First-principles data

Calculations on Y5CuS4 in C2/m with HSE yield a calculated band gap of 0.0 eV.

Calculations on Li2ZnSiS4 in Pna21, no. 33 with HSE yield a calculated band gap of 4.7 eV. As measured, Li2ZnSiS4 (orthorhombic) has a band gap of 3.9 eV.

Calculations on Ca16AuSi7O32 in Cm, no. 8 with HSE yield a calculated band gap of 1.9 eV.

Calculations on Ba2Ti3Nb4O18 in P21/c, no. 14 with an optimally tuned hybrid with spin-orbit coupling yield a calculated band gap of 4.7 eV.

With QSGW, we obtain for InAl4Sb5 in Imm2 a calculated band gap of 2.0 eV.

Calculations on MgTa2N4 in Cmcm, no. 63 with DD-RSH-CAM with spin-orbit coupling yield a calculated band gap of 1.3 eV.

With HSE, we obtain for K2ZnGeSe4 in I-42m, no. 121 a calculated band gap of 2.6 eV.

Calculations on CdPbSbP in Cc with HSE yield a calculated band gap of 0.0 eV.

Calculations on Rb2MgBr4 in I4/mmm, no. 139 with HSE yield a calculated band gap of 5.0 eV.

With HSE, we obtain for benitoite-type KMgP3O9 a calculated band gap of 7.0 eV.

With HSE06+D3, we obtain for Ag2CdSiTe2Se2 in C2, no. 5 a calculated band gap of 1.4 eV.

With r²SCAN, we obtain for V54C in P4/mmm (no spin) a calculated band gap of 0.0 eV.

Calculations on oldhamite (CaS) with HSE yield a calculated band gap of 3.4 eV. Measurements on it find a band gap of 4.43 eV (NaCl structure, 2 K, indirect, X-Gamma).

Calculations on Hg2CdSe3 in Cc, no. 9 with r2SCANh yield a calculated band gap of 0.4 eV.

With HSE, we obtain for LuBi3O6 in R-3, no. 148 a calculated band gap of 3.5 eV.

With HSE, we obtain for RuSi4P4 in P1, no. 1 a calculated band gap of 2.2 eV. Measurements on it find an optical gap of 1.9 eV (at an unstated temperature, by diffuse reflectance).

With r²SCAN, we obtain for MgHf2N3 in Pnma, no. 62 a calculated band gap of 0.0 eV.

Calculations on Sr7Al12MoO24Se2 in Cm with HSE yield a calculated band gap of 2.6 eV.

With HSE, we obtain for Li2TeCl6 in P-31m, no. 162 a calculated band gap of 3.4 eV.

With r2SCAN+rVV10, we obtain for Sc3B4 in Immm, no. 71 a calculated band gap of 0.0 eV.

Calculations on ZrTiTe3 in P-31c, no. 163 with r2SCAN+rVV10 yield a calculated band gap of 0.0 eV.

Calculations on LaAg5Cd7 in Imm2 with r2SCAN+rVV10 yield a calculated band gap of 0.0 eV.

Calculations on Pr2MgPd2 in P4/mbm, no. 127 with r²SCAN (remark: 4f levels left out) yield a calculated band gap of 0.0 eV.

Calculations on Ni5Ir6 in P-1, no. 2 with r²SCAN yield a calculated band gap of 0.0 eV.